Calculated properties

Crystal, Space group, Case, Theory, Result, measured
Ni4B2P (100) surface, Pnma, -, the study of adsorption in HSE06 (starting from r2SCAN's structures), HSE06-calculated chlorine adsorption energy ΔE_Cl -2.06 eV; energy of adsorption of OH from the Heyd–Scuseria–Ernzerhof (HSE06) functional -0.79 eV; ΔE_ads(Cl) − ΔE_ads(OH) (HSE06) -1.27 eV, -
Al3ScO6, Pna21, -, PBE0, calculated min. direct gap 7.73 eV; theoretical density 3.77 g/cm^3; energy above the lowest-energy combination of other phases 33 meV/atom, -
LaLuO3, Pnma, -, r²SCAN, K_0 155 GPa, -
Au5Cu2Pt, P4/mmm, -, r²SCAN, theoretical density 17.17 g/cm^3; energy above the lowest-energy combination of other phases 27 meV/atom; cohesive energy (E_coh) 3.86 eV/atom; DOS at E_F 0.23 per eV per atom, -
ScLuO2, R-3m, -, r²SCAN, shear modulus G 60 GPa; elastic modulus (E) 157 GPa, -
CaAuBF10, R-3, -, r2SCAN+rVV10, enthalpy of formation -2.44 eV/atom, -
Co2Mn3As5, R-3m, -, r²SCAN, "highest magnetic moment on any atom 3.88 μ_B; saturation magnetization 0.91 T; abs(P(E_F)) 59 %; lowest energy among non-FM spin configurations, referenced to FM 43 meV per magnetic atom", -
La3RuPt2In3, P-62m, -, r²SCAN, average volume per atom 23.8 Å^3/atom, -
Ac2CoO4, I4/mmm, -, r²SCAN, shear modulus G 51 GPa; elastic modulus (E) 135 GPa, -
post-spinel V2NaO4, -, -, r²SCAN, theoretical density 4.50 g/cm^3; energy above the lowest-energy combination of other phases -20 meV/atom; cohesive energy (E_coh) 5.68 eV/atom; DOS at E_F 0.30 per eV per atom, -
InLiO2, R-3m, H interstitial defect (H_i), "derived from HSE06, and from a hydrogen-like model (on r2SCAN's band mass), and from the study of a defect (r2SCAN, against HSE06's band edges)", energy of formation of singly positively charged hydrogen with the Fermi energy at the hydrogen donor level 1.83 eV, -
B-type Dy2O3, -, -, r²SCAN, K_0 161 GPa, "Dy2O3 (Ia-3): bulk modulus 144 GPa (powder, sonic resonance)"
Ru4Tc4WTi4Sc3, Fm-3m, -, r²SCAN, theoretical density 8.90 g/cm^3; cohesive energy (E_coh) 6.06 eV/atom; DOS at E_F 0.826 per eV per atom, -
Sn3ZnMoBa12P11, P1, -, HSE06, calculated energy band gap 0.68 eV, -
ordered MgSe0.8125S0.1875 (10-10) surface, P63/mmc, -, r²SCAN, γ_surf 0.69 J m-2, -
TlAu3Ti4C2, P-6m2, -, r2SCAN+rVV10, enthalpy of formation -0.61 eV/atom, -
Lu2Ba2Se5, Cmc21, -, r²SCAN, average volume per atom 30.0 Å^3/atom, -
Hf5Ti2N8, Immm, compare: mixture, PBEsol against the same mixture relaxed again, ΔE vs. competing-phase mixture (PBEsol) 23 meV/atom, -
TiHfPt2Ba4O12, R3m, -, r2SCAN+rVV10, calculated energy band gap 2.70 eV, -
Bi15RhY32Sb16 (100) surface, Pm-3m, -, RPBE, RPBE-calculated nitrogen adsorption energy ΔE_N* -1.34 eV, -
Ti4CaBa3O12, Im-3m, -, r²SCAN, weighted surface energy of the Wulff shape 0.94 J m-2; dominant facet family's share of the equilibrium crystal shape (ECS) area 83 %; flatness of the equilibrium crystal habit 1; elongation of the Wulff polyhedron 1; sphericity (Wulff construction) 0.96; 5 nm particle formation energy -3.295 eV/atom, -
BiLu15O24, R-3, -, r²SCAN, theoretical density 9.40 g/cm^3; energy above the lowest-energy combination of other phases 9 meV/atom; cohesive energy (E_coh) 7.02 eV/atom, -
In3Ir3Ge4, Im-3m, -, r²SCAN, average volume per atom 18.4 Å^3/atom, -
La2PbSb2Te3, Cmcm, -, r2SCAN+rVV10, theoretical density 7.32 g/cm^3; energy above the lowest-energy combination of other phases 35 meV/atom; cohesive energy (E_coh) 4.29 eV/atom; DOS at E_F 0.22 per eV per atom, -